DFT results

Within PBEsol, Zn2SnGeO6 (R3, #146) is found to have a theoretical smallest direct gap of 1.419 eV. 2H-YCuO2 (P6_3/mmc, #194) was studied in HSE06+D3(BJ)-ATM, where its theoretical smallest direct gap equals 4.239 eV. SrAl2HfO6 (Imm2, #44) was studied in PBEsol, where its theoretical smallest direct gap equals 3.971 eV. Na3PS4 (P-42_1c, #114) (1.5 GPa) was studied in HSE06@PBE, where its theoretical smallest direct gap equals 3.138 eV. As measured, Na3PS4 (P-421c) at ambient pressure has a band gap of 4.05 eV (powder, UV-vis diffuse reflectance). Within HSE06, CrSi2 (P6422) is found to have a theoretical smallest direct gap of 1.631 eV. Experiment gives it a smallest direct gap of 0.67 eV (optical absorption). Al2SeS (P-6m2, #187) was studied in PBE+D3(BJ), where its theoretical smallest direct gap equals 2.349 eV. Within PBEsol, Si3Ge5 (Pm) (+1% biaxial strain in the (010) plane) (remark: doubtful: the gap is so narrow that the bands may be crossed or inverted) is found to have a theoretical smallest direct gap of 0.250 eV. Cd4S3Se (P3m1, #156) was studied in B3LYP, where its theoretical smallest direct gap equals 1.882 eV.